Computed values

Q: What does DFT-PBEsol give for antifluorite sodium oxide?
A: The static permittivity is 7.3.
In experiments on Na2O (Fm-3m), the static permittivity is 15 (at 450 MHz).

Q: What does MACE-MPA-0 (machine-learned potential) give for MgCoSn2H6 (space group Amm2) (remark: doubtful: it relaxed to a cell whose proportions differ from the given one's by over 8%)?
A: The energy of formation is 0.15 eV per atom.

Q: What does DFT-PBE give for HfMo3N4 (space group C2/m)?
A: The lattice constant a is 12.46 Å, the lattice constant b is 2.941 Å, the lattice constant c is 5.014 Å, the density is 10.28 g/cm³, the mean distance to the nearest neighbour is 2.186 Å and the β of the conventional cell is 113.3 °.

Q: What does HSE03 give for cubic strontium titanate (space group Pm-3m) (at 12 GPa)?
A: The computed band gap is 3.07 eV.
Experiment gives SrTiO3 (Pm-3m) at ambient pressure a band gap of 3.2 eV (powder, photoelectrochemical photocurrent spectrum).